DFT results

compound, space group, case, experimental value, method, remark, calculated band gap E_g [eV]
tetragonal Rb2PoI6, I4/m, -, -, hybrid DFT (HSE06), -, 2.4
Y4Mg2Se3S5, R3m, -, -, hybrid DFT (HSE06), -, 2.5
triclinic IrXeF7, P1, -, -, r²SCAN+D4, -, 0.4
Li2MgAl, Fm-3m, -, -, DFT (r2SCAN), -, 0.0
tetragonal PdCoAs, P4/nmm, -, -, DFT (r2SCAN), -, 0.0
tetragonal TaLuO4, I4_1/a, -, -, hybrid DFT (HSE06), -, 6.0
LuOCl, Pmmn, -, -, G0W0 with spin-orbit coupling, -, 7.1
orthorhombic CdO2H2, Cmc2_1, -, "CdO2H2 (P-3m1): band gap 4.45 eV (nanostructure, 40 nm, optical absorption)", r²SCAN+rVV10, -, 2.0
PmNiO3, Imma, -, -, r²SCAN+U, 4f levels left out, 0.0
monoclinic V2O5, C2, -, "V2O5 (orthorhombic layered (Pmmn)): optical gap 2.3 eV (single crystal, 300 K, transmission EELS)", DFT (r2SCAN), -, 3.1
trigonal InAgP2Se6, P-31c, start: r²SCAN, -, GW (G₀W₀@r²SCAN), -, 1.6
KBaHgBi, F-43m, -, -, DFT (PBE), -, 0.8
tetragonal HfBeRb2O4, I-4, -, -, G0W0 with spin-orbit coupling, -, 6.2
cubic Pt7Gd, Fm-3m, -, -, DFT (PBE), -, 0.0
NbSiBr7Cl, C2/m, -, -, r²SCAN+rVV10, -, 1.2
Sr2CdSb2, Cmc21, -, -, hybrid DFT (HSE06), -, 1.2